Calculated properties

1. LiLa2AuO2Se2 in P-4m2: LDA+SOC calculated band gap 1.03 eV
2. In4AlSb5 in Imm2: r2SCAN+D3(BJ) calculated band gap 0.48 eV
3. CaRh3SnGe in P-6m2: PBEsol calculated band gap 0.00 eV
4. SrSeS in Cmcm, lattice fixed to that of BaSeS: HSEsol calculated band gap 1.84 eV
5. RbNa2As in Fm-3m: HSE06 calculated band gap 1.11 eV
6. IrPt2 in I4/mmm: HSE06 calculated band gap 0.00 eV
7. Ru2Co in C2/c: r2SCAN calculated band gap 0.00 eV
8. Pb2ZnSe2Te in P-3m1: PBEsol calculated band gap 0.00 eV
9. HfTi4VN6 in P3m1: HSE06 calculated band gap 0.00 eV
10. Fr2CdH4 in I4/mmm: SOGGA calculated band gap 1.29 eV
11. MgAgAs-type TiPtGe: HSE06 calculated band gap 1.69 eV
12. Ag2HgSnSe2S2 in C2: B1WC calculated band gap 0.62 eV
13. AuF2 in Cmce, under uniaxial strain of -2% in the [001] direction: HSE06+D3(BJ) calculated band gap 0.00 eV
14. CdGaSbSe in R3m: rSCAN calculated band gap 0.54 eV
15. BaAuSiGe2 in I4mm: HSEsol+SOC calculated band gap 0.00 eV
16. Zn3S2Se in I-4m2, biaxial ε∥ = -1.5%, (100) plane: mBJ calculated band gap 3.30 eV
17. InGa2 in C2/m: HSE06 calculated band gap 0.00 eV
18. LuWN3 in P21/m: rev-vdW-DF2 calculated band gap 1.19 eV
19. AgGaSe2O8 in C2/m: PBEsol (remark: doubtful: two programs disagree under PBEsol) calculated band gap 0.91 eV
20. 2H-WS2 in P63/mmc, shear strain of +2.25% between the [0001] and [1-100] directions: r2SCAN calculated band gap 1.22 eV [measured: unstrained WS2 (P63/mmc): band gap 1.49 eV (scanning tunnelling spectroscopy)]
21. Gd2O2Se in P-3m1: r2SCAN calculated band gap 2.22 eV [measured: band gap 3.6 eV (powder)]
22. InB4Sb5 in Imm2: vdW-DF-cx calculated band gap 0.00 eV
23. BaSi3In in Fmm2: HSE06 calculated band gap 0.00 eV
24. CaMgSe2 in R-3m: DD-PBE0 calculated band gap 3.45 eV